Calculated properties

According to r2SCAN, Ba3Au3Zn (Imm2) has a bulk modulus of 34 GPa. At the r2SCAN level, orthorhombic Mn$_2$GeO$_4$ (Imma) shows a bulk modulus of 160 GPa. In experiments on Mn2GeO4 (olivine, Pnma), the bulk modulus is 123 GPa (powder, 300 K, high-pressure synchrotron x-ray diffraction). At the r2SCAN level, KPO2NH (R-3) shows a bulk modulus of 36 GPa. At the r2SCAN+D4 level, Sb2S (P-3m1) shows a bulk modulus of 33 GPa. At the PBEsol level, orthorhombic La$_3$Pd$_4$Zn$_4$ intermetallic (Immm) shows a bulk modulus of 91 GPa. According to r2SCAN, LN-type ZnTiO$_3$ has a bulk modulus of 195 GPa. At the r2SCAN level, RhPt2 (Immm) shows a bulk modulus of 246 GPa. According to r2SCAN, orthorhombic yttrium ruthenium boride YRu$_2$B$_2$ (Fddd) has a bulk modulus of 191 GPa. At the r2SCAN+rVV10 level, hexagonal zirconium tin carbide Zr$_5$Sn$_3$C (P6$_3$/mcm) shows a bulk modulus of 124 GPa. According to PBEsol, tetragonal TaRh intermetallic (P4/mmm) has a bulk modulus of 263 GPa. At the r2SCAN level, Sc2SnN (P63/mmc) shows a bulk modulus of 117 GPa. At the r2SCAN level, epsilon-Cu$_3$Sb shows a bulk modulus of 97 GPa. According to r2SCAN, defect chalcopyrite ZnGa$_2$Te$_4$ has a bulk modulus of 34 GPa. As measured, ZnGa2Te4 (alloy, I-42m) has a bulk modulus of 39.8 GPa (295 K, diamond-anvil X-ray diffraction to 12.1 GPa). According to r2SCAN+U, tetragonal barium manganese vanadium oxide BaMn$_2$V$_2$O$_8$ (I4$_1$/acd) has a bulk modulus of 85 GPa. According to r2SCAN+rVV10, TiCrC2 (P63/mmc) has a bulk modulus of 265 GPa. According to r2SCAN+rVV10, orthorhombic BaPd$_3$Sn intermetallic (Imma) has a bulk modulus of 72 GPa. At the r2SCAN level, orthorhombic Ta$_3$Nb$_2$Re intermetallic (Cmmm) shows a bulk modulus of 217 GPa. At the r2SCAN level, tetragonal TbPt₂Be₂ (P4/nmm, No. 129) shows a bulk modulus of 143 GPa. According to r2SCAN+rVV10, triclinic C$_{18}$F$_{16}$ (P-1) has a bulk modulus of 15 GPa. At the r2SCAN level, orthorhombic rubidium zirconium arsenide Rb$_2$ZrAs$_2$ (Ibam) shows a bulk modulus of 22 GPa. At the r2SCAN level, Pr3Ni2Sn7 (Cmmm) shows a bulk modulus of 76 GPa. At the r2SCAN level, La2Pd5Cu5 (Cmmm) shows a bulk modulus of 130 GPa. According to PBEsol, Cr$_3$AlC$_2$ MAX phase (P6$_3$/mmc) has a bulk modulus of 215 GPa. At the r2SCAN level, monoclinic palladium silver telluride Pd$_6$Ag$_3$Te (P2$_1$/m) shows a bulk modulus of 136 GPa.